Magnon bandwidth: theory against experiment

CrSBr (Pmmn)
- calculated, r2SCAN+rVV10: 81 meV
- calculated, r2SCAN+rVV10 fit to orders: 81 meV
- lab: 45 meV (highest magnon energy, roughly, by inelastic neutron scattering, on single crystals)

rutile FeF2 (P42/mnm)
- calculated, r2SCAN+U fit to orders: 11 meV
- calculated, r2SCAN+U: 11 meV
- lab: 9.79 meV (highest magnon energy, by inelastic neutron scattering)

MnPSe3 (R-3)
- calculated, r2SCAN: 16 meV
- lab: 8.5 meV (highest magnon energy, at 15 K, by inelastic neutron scattering, on a powder)

ilmenite NiTiO3
- calculated, r2SCAN+U: 4.6 meV
- lab: 3.7 meV (highest magnon energy, at 2.4 K, by inelastic neutron scattering, on a single crystal)

NiO (Fm-3m)
- calculated, r2SCAN linear response: 183 meV
- lab: 117 meV (highest magnon energy, roughly, at 78 K, by inelastic neutron scattering, on a crystal with four domains)

Ca3ZnMnO6 (R-3c)
- calculated, r2SCAN+U: 4.6 meV
- lab: 5 meV (highest magnon energy, roughly, at 5 K, by inelastic neutron scattering, on a powder)

CaFe2As2 (I4/mmm)
- calculated, r2SCAN: 376 meV
- lab: 200 meV (highest magnon energy, roughly, in the slightly orthorhombic low-temperature phase, at 10 K, by inelastic neutron scattering, on co-aligned single crystals)

rhombohedral BiFeO3 (R3c)
- calculated, r2SCAN+U fit to orders: 82 meV
- calculated, r2SCAN: 105 meV
- lab: 72.5 meV (highest magnon energy, at 5 K, by inelastic neutron scattering, on co-aligned single crystals)

rhombohedral CrCl3 (R-3)
- calculated, r2SCAN+U+rVV10: 20 meV
- calculated, r2SCAN+U+rVV10 fit to orders: 20 meV
- lab: 8 meV (highest magnon energy, at 5 K, by inelastic neutron scattering, on a single crystal)

RbFeS2 (C2/c)
- calculated, r2SCAN: 235 meV
- lab: 203 meV (highest magnon energy, roughly, at 4 K, by inelastic neutron scattering, on a powder)

BaFe2As2 (I4/mmm)
- calculated, r2SCAN linear response: 302 meV
- lab: 200 meV (highest magnon energy, roughly, in the low-temperature orthorhombic phase, at 7 K, by inelastic neutron scattering, on coaligned single crystals)